Computed values

Zn (zinc) (space group Fmmm) was studied in optB88-vdW, where its DOS within ~0.2 eV of E_F equals 0.255 states/eV per atom, its polycrystalline shear modulus in the Voigt-Reuss-Hill approximation equals 15.50 GPa, its Young's modulus (Voigt–Reuss–Hill average) equals 42.61 GPa, its Voigt-Reuss-Hill Poisson ratio ν_VRH equals 0.375, its polycrystalline P-wave velocity equals 3.383 km s⁻¹ and its transverse acoustic velocity v_T in polycrystalline form equals 1.514 km s⁻¹. In the lab, Zn (P63/mmc) shows a Young's modulus of 108.4 GPa (isotropic), a longitudinal speed of sound of 4.21 km/s (298 K) and a transverse speed of sound of 2410 m/s, or 2.41 km/s (from measured elastic properties). In the lab, Zn (hcp, P63/mmc) shows a shear modulus of 37.3 GPa and a Poisson's ratio of 0.249 (polycrystal, 293 K). TaMoS₂Te₂ (space group P3m1) (biaxial ε_∥ = +1.6%, (0001) plane) was studied in PBE+D3(BJ), where its DOS within ~0.2 eV of E_F equals 0.560 states/eV per atom, its E_strained − E_unstrained equals 5.812 meV per atom and its mean in-plane stress (negative in compression) equals 2.963 GPa. Within WC, Mn₂PtNi₅ (space group Pmmm) (+2% strain along [100], no Poisson relaxation) is found to have a DOS within ~0.2 eV of E_F of 1.111 states/eV per atom, a spin polarization near E_F of 14.82 % and a maximum local spin moment of 3.141 μ_B. HfC₂ (space group P6/mmm) (lattice parameters set to HfB₂ values) was studied in DFT-PBE, where its DOS within ~0.2 eV of E_F equals 0.304 states/eV per atom, its mean Fermi velocity ⟨v_F⟩ equals 8.014 10⁵ m/s, its Drude plasma energy ħω_p averaged over directions equals 8.212 eV, its basal-plane Drude plasma energy ħω_p equals 8.812 eV, its intraband plasma frequency ω_p (E ∥ c) equals 6.858 eV and its bulk resistivity × MFP, directional mean equals 7.021 10⁻¹⁶ Ω m². Within DFT (LDA), Sr₂TiMnO₆ (space group P4/mmm) (+2% [100] uniaxial strain) (remark: not the ground state; doubtful) is found to have a DOS within ~0.2 eV of E_F of 0.127 states/eV per atom and a spin polarization near E_F of 90.53 %. Within DFT-PBEsol, ε-FeSi-type nickel monosilicide (biaxial ε_∥ = +2%, (001) plane) is found to have a DOS within ~0.2 eV of E_F of 0.340 states/eV per atom. Within DFT (LDA), GaVGe₂ (space group R3m) is found to have a DOS within ~0.2 eV of E_F of 0.705 states/eV per atom and a mean Fermi velocity ⟨v_F⟩ of 4.248 10⁵ m/s. CoNi3 (space group R-3m) (+3% biaxial strain in the (0001) plane) was studied in DFT (LDA), where its DOS within ~0.2 eV of E_F equals 1.338 states/eV per atom, its mean Fermi velocity ⟨v_F⟩ equals 2.673 10⁵ m/s, its spin polarization near E_F equals -73.07 %, its maximum local spin moment equals 1.569 μ_B, its E_strained − E_unstrained equals 27.79 meV per atom and its mean in-plane stress (negative in compression) equals 13.81 GPa. Measurements on unstrained CoNi3 (alloy, Fm-3m) find an ordered moment of 1.9 μB (for Co, neutron diffuse scattering). Cu₇In₃ (space group C2) was studied in DFT-PBEsol, where its DOS within ~0.2 eV of E_F equals 0.257 states/eV per atom. Within SCAN, MoW (space group Cmm2) is found to have a DOS within ~0.2 eV of E_F of 0.486 states/eV per atom. PtNi₃GeSi₃ (space group Pm) (at 9 gigapascals) was studied in DFT-PBE, where its DOS within ~0.2 eV of E_F equals 0.281 states/eV per atom. Within DFT-r2SCAN, ZrTiN₂ (space group R-3m) is found to have a DOS within ~0.2 eV of E_F of 0.337 states/eV per atom.